[GFN1-xTB (tight binding)] InP in P-6m2: V/N = 21 Å³ per atom; vs experiment: InP (F-43m): volume = 25.41 Å³/atom (diffraction)
[r²SCAN] Se2 Te1 Zn3 in P-3m1: crystal density = 6.555 g/cm³, average nearest-neighbor distance ⟨dNN⟩ = 2.694 Å, lattice constant a = 3.833 Å, lattice parameter c = 9.591 Å, avg. NN distance at the Zn site (6 neighbors) = 2.732 Å
[DFT-LDA] C3 Ge1 Nb4 in P-43m: V/N = 16 Å³ per atom
[PBE0@PBE] Cd1 Mg1 O3 Zn1 in Imm2, -3% uniaxial strain along [100]: calculated Eg^dir = 2.900 eV
[GGA-PBE] rocksalt aluminum arsenide: DOS within ~0.2 eV of EF = 0.418 states/eV per atom, avg. Fermi velocity vF = 7.398 10⁵ m/s
[r²SCAN+D3(BJ)] Ga1 In3 S1 Se3 in P3m1, -1% biaxial strain in the (0001) plane: lattice constant a = 3.873 Å, lattice parameter c = 16.73 Å, crystal density = 5.220 g/cm³, average nearest-neighbor distance ⟨dNN⟩ = 2.559 Å, shortest In–neighbor distance in the first coordination shell = 2.521 Å, maximum first-shell In–neighbour separation r_max = 2.784 Å
[GGA-PBEsol] Be2 Pt1 Ru1 in P4/mmm, at 2 GPa: lattice constant a = 2.765 Å, lattice parameter c = 5.603 Å, crystal density = 12.18 g/cm³, average nearest-neighbor distance ⟨dNN⟩ = 2.391 Å, shortest Ru–neighbor distance in the first coordination shell = 2.377 Å, maximum first-shell Ru–neighbour separation r_max = 2.377 Å
[GGA-PBEsol] CsPbI3 in Pm-3m: V/N = 49 Å³ per atom; vs experiment: CsPbI3 (Pnma): volume = 44.51 Å³/atom (295 K, diffraction)
[LDA (VWN)] Hf2ZrO6 in P-3m1: directionally averaged hole effective mass (harmonic mean) = 0.714 m_e
[r²SCAN0] LiLa4AgO8 in Cmmm: calculated Eg^dir = 3.739 eV
[r²SCAN] marcasite-type RuAs2 in Pnnm, +1.5% uniaxial strain along [010]: energy relative to the unstrained structure = 4.035 meV per atom, σ (uniaxial, tension positive) = 5.204 GPa
[HSE06@PBE] Ge3 O8 Sn1 in Immm, -0.8% uniaxial strain along [010]: calculated Eg^dir = 3.057 eV
[PET-OMAD-S (machine-learned potential)] InGaN2 in P3m1, +0.75% biaxial strain in the (0001) plane: energy relative to the unstrained structure = 1.360 meV per atom, average in-plane stress (σxx + σyy)/2 (tensile > 0) = 2.120 GPa
[GGA-PBEsol] Ge1 O4 Ti1 in Pmmm, on the lattice of SnGeO4: calculated E_gap = 0.6 eV
[GGA-PBEsol] B1 silver chloride, +4.5% shear strain between [001] and [110]: average nearest-neighbor distance ⟨dNN⟩ = 2.723 Å, shortest Ag–neighbor distance in the first coordination shell = 2.723 Å, maximum first-shell Ag–neighbour separation r_max = 2.723 Å
[GGA-PBE] Sn5SiGe6 in P31m, +1% biaxial strain in the (0001) plane: lattice strain perpendicular to the (0001) planes = -0.385 %
[GGA-PBEsol] Ge1 Pd1 Pt1 Si1 in Pmn2₁: DOS within ~0.2 eV of EF = 0.234 states/eV per atom
[GFN1-xTB (tight binding)] nickel disilicide (NiSi₂) in Fm-3m, -1.2% uniaxial strain along [001]: energy relative to the unstrained structure = -0.131 meV per atom, σ (uniaxial, tension positive) = 0.129 GPa
[GGA-PBEsol] As4 B2 Ba3 in P2₁2₁2₁, at 2 GPa: electron band mass = 0.61 m_e
[GGA-PBE] Br6 Cd2 Sn1, nanosheet: heat of formation = -0.9 eV/atom
[rSCAN] Al1 Au1 Pt1 Ru1 in Pmmm, at 9 GPa: DOS within ~0.2 eV of EF = 0.759 states/eV per atom, avg. Fermi velocity vF = 4.114 10⁵ m/s
[GGA-PBE] carbon (C), nanosheet, +1.2% biaxial strain in its plane: vacuum work function = 4.4 eV
[GGA-PBEsol] ZrSSe in P3m1, +2.4% uniaxial strain along [11-20], other dimensions held: calculated Eg^dir = 1.024 eV
[GGA-PBEsol] Ce1 Mg1 in Pm-3m, +2.4% uniaxial strain along [001] (remark: doubtful): DOS within ~0.2 eV of EF = 3.895 states/eV per atom